BaSrTl2I6 in R3 (+4.5% uniaxial strain along [0001], other dimensions held) was studied in PBE0, where its calculated bandgap equals 4.95 eV. Within r2SCAN0, CdMgS$_{2}$ in P4/mmm, tetragonal is found to have a calculated bandgap of 2.26 eV. Within LDA, delta-AlK$_{3}$F$_{6}$ (biaxial ε$_{∥}$ = -1%, (001) plane) is found to have a calculated bandgap of 6.15 eV. C$_{6}$H$_{4}$Br$_{2}$S in P2$_{1}$/c, monoclinic (at 1.5 gigapascals) was studied in HSE06+D3, where its calculated bandgap equals 3.47 eV. Ga$_{4}$Mn$_{2}$Sc in I4/mmm, tetragonal was studied in HSE, where its calculated bandgap equals 0.00 eV. tetragonal TiCaO$_{3}$ perovskite (applied [100]–[001] shear of +1.5%) was studied in r2SCAN0, where its calculated bandgap equals 4.88 eV. In the lab, unstrained TiCaO3 (Pnma) shows a band gap of 3.49 eV. Within DD-r2SCANH+SOC, α-UNa$_{2}$O$_{4}$ (applied [010]–[100] shear of +1.5%) is found to have a calculated bandgap of 4.84 eV. Within DD-r2SCANH, GaInO$_{3}$ II (applied [11$\bar{2}$0]–[0001] shear of +1.12%) is found to have a calculated bandgap of 4.12 eV. When unstrained GaInO3 (β-Ga2O3 type, C2/m) is measured, the band gap is 3.3 eV (approximate). BaCaAl2O5 in Cm (on the lattice of SrCaAl2O5) was studied in HSE, where its calculated bandgap equals 4.28 eV. Ir$_{4}$Zr$_{3}$HfCa$_{2}$ in C222, orthorhombic was studied in HSE, where its calculated bandgap equals 0.00 eV. GaY$_{2}$CdO in P4/mmm, tetragonal was studied in WC, where its calculated bandgap equals 0.00 eV. Within r²SCAN, BiY$_{2}$O$_{2}$ in I4/mmm, tetragonal (+1.2% axial strain in the [100] direction) is found to have a calculated bandgap of 0.00 eV. Experiment gives unstrained BiY2O2 (I4/mmm) a band gap of 0 eV (a metal, no gap). W$_{5}$Ti$_{4}$ in P$\bar{3}$m1, trigonal (biaxial ε$_{∥}$ = -2%, (10$\bar{1}$0) plane) was studied in HSE03, where its calculated bandgap equals 0.00 eV. C$_{14}$H$_{8}$S$_{2}$ in P2$_{1}$/c, monoclinic (with the lattice vectors of C$_{14}$H$_{8}$Se$_{2}$) was studied in HSE06+D3(BJ), where its calculated bandgap equals 3.48 eV. Measurements on unstrained C14H8S2 (P21/c) find an optical gap of 3.25 eV (powder, absorption edge in diffuse reflectance). Within HISS, Kr in Fm$\bar{3}$m, cubic is found to have a calculated bandgap of 9.28 eV. As measured, Kr (solid, Fm-3m) has a band gap of 11.62 eV (4.2 K, exciton absorption series limit). Within HSE, Ga$_{2}$In$_{2}$BAs$_{5}$ in R3m, rhombohedral is found to have a calculated bandgap of 0.00 eV.